Computed values

Crystal & Symmetry & Case & Method & Result \\
\hline
hafnium zirconium bromide HfZrBr8 & P2, no. 3 & - & DFT-r2SCAN & shear modulus 4 GPa; Young's modulus 11 GPa \\
ScRu2Ga & Fm-3m & (210) surface & DFT-r2SCAN & surface energy 1.8 J/m2 \\
CaLaCu4 & C2/m & - & DFT-r2SCAN & magnetic moment 0.0 μB/atom \\
cubic perovskite TiPbO3 & - & - & DFT-r2SCAN & magnetic moment 0.0 μB/atom \\
K2HfSi3O9 & P63/m & - & DFT-HSE06 & calculated least direct gap 6.85 eV \\
Ni-Au-Hg-Sn compound Ni12Au2HgSn5 & Fmm2, no. 42 & - & r2SCAN+rVV10 & formation energy -0.1 eV/atom \\
Be4Hg15GdAsSe19 & P1, no. 1 & (101)-oriented surface & r2SCAN+rVV10 & surface energy 0.4 J/m2 \\
barium nickel phosphide BaNiP & P63/mmc, no. 194 & - & DFT-r2SCAN & density 5.71 g/cm³; energy above competing phases 160 meV/atom; cohesive energy 4.21 eV/atom; states at Fermi level 0.74 per eV per atom \\
zinc aluminum oxide Zn3Al14O24 & I-4m2, no. 119 & - & DFT-HSE06 & magnetic moment 0.0 μB/atom \\
SnGe9Si6 & F-43m, no. 216 & - & DFT-r2SCAN & magnetic moment 0.0 μB/atom \\
sodium gadolinium iodide NaGdI4 & P2/m, no. 10 & pH: 7 & a Pourbaix diagram (r2SCAN, with tabulated energies of ions and oxides) & driving force to decompose in water at pH 7 and 1.23 V 1.34 eV per atom; share of its atoms other than O and H that dissolve or leave as gas at pH 7 and 1.23 V 100 %; volume of the solids with oxygen that it turns into at pH 7 and 1.23 V, over its own 0.0 \\
Y-Zr-Ti-Sn compound Y3ZrTiSn3 & P-6c2, no. 188 & (0001)-oriented surface & DFT-r2SCAN & adsorption energy of whole CH4 in r2SCAN -0.32 eV \\
Sc2ReSi2 & C2/m & - & DFT-r2SCAN & bulk modulus 128 GPa \\
GeAs4Se8 & F-43m, no. 216 & - & r2SCAN+rVV10 & shear modulus 6 GPa; Young's modulus 18 GPa \\
Cs-Ag compound CsAg & Pm-3m, no. 221 & - & r2SCAN+rVV10 & volume 41 Å³/atom \\
zirconium tantalum sulfide Zr2Ta4S & P4/nmm, no. 129 & - & DFT-r2SCAN & magnetic moment 0.0 μB/atom \\